{"formula": "Ga1 Pt3 Sn1 Zn3", "sg": "No. 38", "xc": "DFT (PBEsol)", "density of states within about 0.2 eV of the Fermi energy [states/eV per atom]": 0.310}
{"formula": "GeSi3", "sg": "R3m", "case": "+4.5% biaxial strain in the (0001) plane", "xc": "GFN1-xTB (tight binding)", "volume per atom [A^3/atom]": 24}
{"formula": "Hf1 N5 Nb2 Zr2", "sg": "No. 107", "xc": "DFT (PBE)", "density of states within about 0.2 eV of the Fermi energy [states/eV per atom]": 0.347}
{"formula": "FePtPdNi", "sg": "R3m", "case": "+2% biaxial strain in the (10-10) plane", "xc": "LAK", "net magnetization [μB per atom]": 1.1}
{"formula": "ordered Cd0.2Hg0.8S", "sg": "No. 119", "xc": "MACE-MPA-0 (machine-learned potential)", "wavenumber of the lowest-lying optical phonon at the Brillouin zone centre (negative if imaginary) [1/cm]": 23.27}
{"formula": "Bi1 Ge1 S7 Sb3", "sg": "No. 156", "case": "under 0.5 GPa", "xc": "rVV10", "volume per atom [A^3/atom]": 25}
{"formula": "Ag2 Ge1 O4 Pd1", "sg": "No. 119", "xc": "DFT (PBEsol)", "enthalpy of formation [eV atom⁻¹]": -0.4}
{"formula": "ordered Ga0.8Al0.2P", "sg": "No. 160", "case": "under +2.25% shear between [11-20] and [1-100]", "xc": "DFT (r2SCAN)", "hole effective mass (harmonic mean over directions) [m_0]": 0.266, "ΔE vs. the undeformed cell [meV/atom]": 1.987, "shearing stress (τ) [GPa]": 1.395}
{"formula": "Bi1 Sb3 Se4 Te2", "sg": "No. 6", "case": "+3% biaxial strain in (001), no Poisson relaxation", "xc": "PBE+D3", "remark": "doubtful", "hole effective mass (harmonic mean over directions) [m_0]": 0.239}
{"formula": "Ba1 O6 Ru2 Sr1", "sg": "No. 225", "case": "-1.5% biaxial strain in (111), no Poisson relaxation", "xc": "DFT (PBEsol)", "mean nearest-neighbour distance [Å]": 2.114, "minimum first-shell coordination distance d_min of O [Å]": 1.955, "longest O–neighbour distance in the first coordination sphere [Å]": 1.955}
{"formula": "Ta1 Te4 W1", "sg": "No. 187", "xc": "rVV10", "mass density [g cm⁻³]": 8.827, "mean nearest-neighbour distance [Å]": 2.802, "cell length a [Å]": 3.666, "cell length c [Å]": 14.15, "avg. NN distance at the Te site (3 neighbors) [Å]": 2.802}
{"formula": "Si5Ge3Sn2", "sg": "R3m", "case": "+1.5% biaxial strain in the (0001) plane", "xc": "GFN1-xTB (tight binding)", "volume per atom [A^3/atom]": 25}
{"formula": "Mg1 S1 Se2 Zn2", "sg": "No. 156", "case": "using the CdZn2SSe2 cell parameters", "xc": "DFT (PBEsol)", "static dielectric constant ε0": 9}
{"formula": "anatase titanium dioxide", "case": "uniaxial strain ε = +1% along [110]", "xc": "SCAN", "ΔE vs. the undeformed cell [meV/atom]": 0.527, "axial stress under uniaxial loading (tensile positive) [GPa]": 1.898}
{"formula": "ordered Hf0.25Zr0.75O2", "sg": "No. 38", "case": "-0.5% isotropic strain within the (010) plane", "xc": "DFT (r2SCAN)", "CBM effective mass [m_0]": 0.86}
{"formula": "Cr3 Mo3 Si2", "sg": "No. 155", "case": "uniaxial strain ε = +1.5% along [0001]", "xc": "DFT (r2SCAN)", "volume per atom [A^3/atom]": 13}
{"formula": "C2 Si1 W1", "sg": "No. 156", "case": "+2.4% isotropic strain within the (10-10) plane", "xc": "PET-MAD-S 1.6 (machine-learned potential)", "volume per atom [A^3/atom]": 12}
{"formula": "ordered Zr0.5Ti0.5O2", "sg": "No. 65", "case": "+1.6% isotropic strain within the (100) plane", "xc": "rigid-ion Morse (force field)", "volume per atom [A^3/atom]": 12}
{"formula": "zinc silicon nitride", "sg": "No. 156", "case": "+1.2% isotropic strain within the (0001) plane", "xc": "DFT (PBEsol)", "(0001) out-of-plane strain [%]": -0.539}
{"formula": "Cu1 In1", "sg": "No. 221", "xc": "DFT (PBEsol)", "volume per atom [A^3/atom]": 17}
{"formula": "ordered Sn0.5Si0.5O2", "sg": "No. 9", "xc": "DFT (PBEsol)", "volume per atom [A^3/atom]": 17}
{"formula": "InBSb2", "sg": "P3m1", "case": "at 4.5 GPa", "xc": "r2SCAN+SOC", "density of states within about 0.2 eV of the Fermi energy [states/eV per atom]": 0.208, "average Fermi velocity [10⁵ m/s]": 5.069}
{"formula": "β-manganese dioxide", "case": "-1.5% isotropic strain within the (100) plane", "experimental value": "unstrained MnO2 (rutile, P42/mnm): ordered moment 2.34 μB (for Mn, neutron scattering)", "xc": "DFT (PBEsol)", "density of states within about 0.2 eV of the Fermi energy [states/eV per atom]": 0.215, "maximum spin magnetic moment on a single atom [μB]": 2.397, "ΔE vs. the undeformed cell [meV/atom]": 2.141, "mean biaxial stress (tension positive) [GPa]": -2.756}
{"formula": "Lu2Mn3Sb3O14", "sg": "C2/m", "xc": "PBE+U", "maximum spin magnetic moment on a single atom [μB]": 4.670}
{"formula": "scandium tantalate", "sg": "No. 65", "xc": "GW (G0W0@LDA)", "calculated energy band gap [eV]": 4.3}
{"formula": "InAsO4", "sg": "P3121", "xc": "MACE-MPA-0 (machine-learned potential)", "GH [GPa]": 12.63, "modulus of elasticity (Hill average) [GPa]": 31.17, "elastic stiffness coefficient c11 [GPa]": 30.49, "elastic stiffness coefficient c12 [GPa]": 10.57, "elastic stiffness coefficient c13 [GPa]": 12.21, "elastic stiffness coefficient c33 [GPa]": 49.24}
{"formula": "Al1 Ga2 Mn2", "sg": "No. 65", "xc": "MACE-MPA-0 (machine-learned potential)", "wavenumber of the lowest-lying optical phonon at the Brillouin zone centre (negative if imaginary) [1/cm]": 55.21}
{"formula": "alpha-quartz beryllium fluoride", "case": "-0.75% isotropic strain within the (0001) plane", "experimental value": "unstrained BeF2 (amorphous): refractive index 1.275 (visible light, printed wavelength doubtful)", "xc": "DFT (PBEsol)", "wavenumber of the lowest-lying optical phonon at the Brillouin zone centre (negative if imaginary) [1/cm]": 91.36, "ε∞ (isotropic average)": 1.843, "directionally averaged long-wavelength refractive index": 1.358, "linear birefringence (e-ray index minus o-ray index)": 0.004}
{"formula": "C1 K1 O2", "sg": "No. 55", "case": "under +4.5% shear between [010] and [001]", "xc": "DFT (PBE)", "CBM effective mass [m_0]": 1.49}
{"formula": "Hf2 Mo5 N7", "sg": "No. 12", "xc": "DFT (PBE)", "wavenumber of the lowest-lying optical phonon at the Brillouin zone centre (negative if imaginary) [1/cm]": -101.5}
{"formula": "WMoS2Te2", "sg": "P3m1", "case": "+1.6% uniaxial strain along [1-100], other dimensions held", "xc": "DFT (LDA)", "remark": "doubtful: the gap is so narrow that the bands may be crossed or inverted", "calculated smallest valence-to-conduction band gap at the same k-point [eV]": 1.191}
{"formula": "W7Ta", "sg": "P-4m2", "xc": "rVV10", "volume per atom [A^3/atom]": 17}